Crystal & Space group & System & Functional & Remark & Result & measured \\
\hline
CrTa$_{2}$Se$_{4}$Te$_{2}$ & P3m1 & point defect $\mathrm{Cl_{Se}}$ (site 4 of 4), 25% Cl substitution & rVV10 & not the ground state; doubtful & DOS within ~0.4 eV of E$_{F}$ 0.454 states/eV per atom & - \\
AuKS$_{3}$(001) surface & C2/c & t$_{film}$ = 3.4 Å & HSE & - & electron affinity (EA) 2.23 eV & - \\
L12 InNi$_{3}$ & - & point defect $\mathrm{Cd_{In}}$, site fraction 1/8 & r²SCAN & doubtful & substitution energy 0.85 eV & - \\
HfPd8Al2 & Immm & (001) surface, 18.2 Å film & r²SCAN & - & surface energy 1.60 J/m2 & - \\
Bi$_{2}$Ba$_{2}$Se$_{5}$ & P$\bar{3}$m1 & neutral point defect $\mathrm{Bi_{Se}}$ (next to 6 Ba), 36 atoms/cell & rev-vdW-DF2 & doubtful: the moment doesn't fit the electron count, so bands are partly filled on this k-mesh & total magnetic moment per cell 0.888 μ_B; largest single-site spin moment (m$_{max}$) 0.397 μ_B & - \\
Mg$_{2}$C (magnesium methanide) & Fm$\bar{3}$m & (111) slab, t$_{film}$ = 15.7 Å & r²SCAN & - & valence band maximum below the vacuum level 3.01 eV & - \\
Tl$_{3}$PO$_{4}$ (thallium(I) orthophosphate) & P6$_{3}$ & point defect $\mathrm{Sn_{P}}$, site fraction 1/4 & HSE & - & calculated largest spacing between adjacent energy levels near the Fermi level 3.192 eV; calculated E$_{LUMO}$ − E$_{HOMO}$ 0.000 eV & - \\
PtCo$_{2}$ & C2/m & - & GGA-PBEsol & - & DOS within ~0.2 eV of E$_{F}$ 1.135 states/eV per atom; spin polarisation near the Fermi level -62.76 %; largest single-site spin moment (m$_{max}$) 1.771 μ_B & - \\
HfSe3 & P21/m & - & r2SCAN+D3(BJ) & - & incompressibility 39 GPa & - \\
Ta2GaC MAX phase & P63/mmc & P substituting for C, 1 in 8 & GGA-PBEsol & - & DOS within ~0.4 eV of E$_{F}$ 0.401 states/eV per atom & - \\
ScSrSb(100) surface & P4/nmm & t$_{film}$ = 6.8 Å & MGGAC & - & valence band maximum below the vacuum level 3.45 eV & - \\
CrMo$_{4}$ & I4/m & neutral point defect $\mathrm{V_{Mo}}$, 25 atoms/cell & HSE & - & DOS within ~0.4 eV of E$_{F}$ 0.500 states/eV per atom & - \\
CuBa$_{2}$N$_{2}$ & I4/mmm & - & HSE12s & - & DOS within ~0.2 eV of E$_{F}$ 0.623 states/eV per atom & - \\
Al$_{2}$Sc & P6/mmm & - & r²SCAN & - & lattice parameter a 4.464 Å; c-axis lattice parameter 3.162 Å; density ρ 3.010 g/cm³; ⟨d$_{NN}$⟩ 2.726 Å; shortest interatomic contact 2.577 Å & Al2Sc (Fd-3m): density 3.017 g/cm³ (X-ray density) \\
CoRuBaO$_{5}$ & C2/c & - & r²SCAN & doubtful & largest single-site spin moment (m$_{max}$) 2.663 μ_B & - \\
Na$_{2}$LiF$_{4}$ & Fd$\bar{3}$m & point defect $\mathrm{In_{Na}}$, 12.5% In substitution & r²SCAN & - & DOS within ~0.4 eV of E$_{F}$ 1.182 states/eV per atom & - \\
ilmenite-type zinc metagermanate(10$\bar{1}$1) surface & R$\bar{3}$ & t$_{film}$ = 16.5 Å & HSE & - & surface energy 1.40 J/m2 & - \\
CsRbBi2O5 & P1 & - & GGA-PBEsol & - & Θ$_{D}$ (elastic) 145.6 K & - \\
Cr$_{3}$V & Cmcm & neutral point defect $\mathrm{Vac_{V}}$, 32 atoms/cell & r2SCAN+rVV10 & - & DOS within ~0.4 eV of E$_{F}$ 0.700 states/eV per atom & - \\
Mn$_{4}$GeS$_{8}$ & F$\bar{4}$3m & - & GGA-PBEsol & - & incompressibility 88 GPa & - \\
Pt$_{2}$YCa & Amm2 & - & PET-OMAD-S (machine-learned potential) & - & incompressibility 86 GPa & - \\
CrW$_{6}$Mo$_{2}$ & Immm & - & r²SCAN & - & volume per atom 15.4 Å^3/atom & - \\
Ga$_{2}$ZnY$_{3}$(10$\bar{1}$0) surface & P$\bar{3}$m1 & t$_{film}$ = 12.9 Å & r²SCAN & - & E$_{vac}$ − E$_{F}$ 3.31 eV & - \\
TiErGe & - & (001)-oriented film, t ≈ 8 Å, outermost Er atoms replaced with La & GGA-PBEsol & - & E$_{vac}$ − E$_{F}$ 2.44 eV & - \\
CaAg2In & - & (10-10) film, about 8 Å thick (on the ordered crystal's own axes), with Zn for the outermost Ag & GGA-PBEsol & - & calculated energy band gap 0.00 eV & - \\
VPt3 & P63/mmc & - & CHGNet 0.3.0 (machine-learned potential) & - & volume per atom 15.0 Å^3/atom & VPt3 (Pm-3m): volume 14.49 Å³/atom (diffraction) \\
MgK$_{2}$GeS$_{4}$(100) surface & C2 & t$_{film}$ = 7.1 Å & WC & doubtful: it includes the strain energy of another functional's geometry & surface energy 0.13 J/m2 & - \\
Au$_{3}$V & P6$_{3}$/mmc & - & MS-PBEl & not the ground state & DOS within ~0.2 eV of E$_{F}$ 1.144 states/eV per atom; spin polarisation near the Fermi level 55.37 %; largest single-site spin moment (m$_{max}$) 2.364 μ_B & - \\
Bi$_{2}$Fe & I4/mcm & - & WC & - & total magnetic moment per atom 0.80 μ_B/atom & - \\
Mo$_{3}$TaC$_{2}$N$_{2}$(11$\bar{2}$0) surface & P$\bar{6}$m2 & t$_{film}$ = 7.2 Å & r²SCAN & - & surface energy 3.10 J/m2 & - \\
TiHf$_{6}$N$_{7}$ & R$\bar{3}$ & neutral point defect $\mathrm{V_{N}}$ (next to 6 Hf), 28 atoms per supercell, pure elements as reference & HSE & doubtful: it includes the strain energy of another functional's geometry & E$_{form}$ 3.27 eV & - \\
Ga$_{3}$Cs$_{2}$ & I4/mmm & - & r2SCAN+SOC & doubtful: it includes the strain energy of another functional's geometry & formation energy from the elements -0.22 eV/atom & - \\